| Compound | Space group | System | Functional | Result | experimental value |
|---|---|---|---|---|---|
| Zr2TiNiSi4 | Pm, #6 | - | r²SCAN | N(E) within ~0.2 eV of E_F 0.425 states/eV per atom | - |
| hcp Mg | - | -3.6% biaxial strain in the (11-20) plane | PBEsol | mean atomic volume 22 Å³/atom | unstrained Mg (P63/mmc): volume 23.79 Å³/atom (diffraction) |
| Li2SrNb2O7 | I4/mmm | +1.5% uniaxial strain along [001] | SevenNet-l3i5 (machine-learned potential) | mean atomic volume 13 Å³/atom | unstrained Li2SrNb2O7 (I4/mmm): volume 11.76 Å³/atom (diffraction) |
| GeTiO4 | Cmmm | on the lattice of GeSiO4 | GW (G0W0 from PBE) | calculated energy band gap 3.4 eV | - |